{"compound": "VIn₃O₇", "space_group": "R3m", "system": "-2% biaxial strain in the (0001) plane", "method": "DFT (PBEsol)", "energy relative to the unstrained cell [meV/atom]": 2.655, "mean in-plane stress, positive in tension [GPa]": -1.328}
{"compound": "Ni₇PdSi₈", "space_group": "Cm", "method": "r2SCAN meta-GGA", "density of states within about 0.4 eV of the Fermi level [states/eV per atom]": 0.274}
{"compound": "selenium dioxide", "space_group": "Pmc2₁", "system": "+1% biaxial strain in the (010) plane", "method": "r²SCAN+D3(BJ)", "hole mass (harmonic mean over directions) [m_e]": 2.302, "median energy of the optical transitions [eV]": 7.221, "energy relative to the unstrained cell [meV/atom]": 0.474, "mean in-plane stress, positive in tension [GPa]": 0.804}
{"compound": "langasite-type Fe₃Sr₃Si₂SbO₁₄", "system": "spins 120° order", "method": "WC", "net moment [μB/atom]": 0.00}
{"compound": "MnNaCs₂H₆", "space_group": "P3̄m1", "system": "+1.5% biaxial strain in the (0001) plane", "method": "DFT (PBEsol)", "net moment [μB/atom]": 0.20}
{"compound": "IrMn8", "space_group": "I4/mmm", "method": "HSE06 hybrid DFT", "remark": "not the ground state; doubtful", "calculated band gap [eV]": 0.00}
{"compound": "C₇BrF₄N", "space_group": "Pna2₁", "system": "at 3 GPa", "lab value": "C7BrF4N (Pna21): a = 14.674, b = 8.28, c = 6.137 Å (180 K, X-ray diffraction, on the paper's own axes)", "method": "HSE06+D3", "lattice constant a [Å]": 13.44, "lattice constant b [Å]": 8.011, "lattice constant c [Å]": 5.941, "density [g/cm³]": 2.639, "mean distance to the nearest neighbour [Å]": 1.349, "shortest distance from Br to its first shell of neighbours [Å]": 1.845}
{"compound": "Hf4CrFe3", "space_group": "P4/mmm", "method": "DFT (PBEsol)", "net moment [μB/atom]": 0.18}
{"compound": "CdNi₂AgSc₄", "space_group": "R3̄m", "method": "PET-OMat-S (machine-learned potential)", "remark": "without LO-TO splitting", "top optical phonon [cm-1]": 222}
{"compound": "Zr2Ir2Zn", "space_group": "P4/mbm", "method": "TM", "density of states within about 0.2 eV of the Fermi level [states/eV per atom]": 0.823}
{"compound": "MnSn6", "space_group": "Cmcm", "method": "MACE-MPA-0 (machine-learned potential)", "volume [Å³/atom]": 25.8}
{"compound": "Nb₂NaKSe₆", "space_group": "Cmm2", "method": "r2SCAN meta-GGA", "volume [Å³/atom]": 26.7}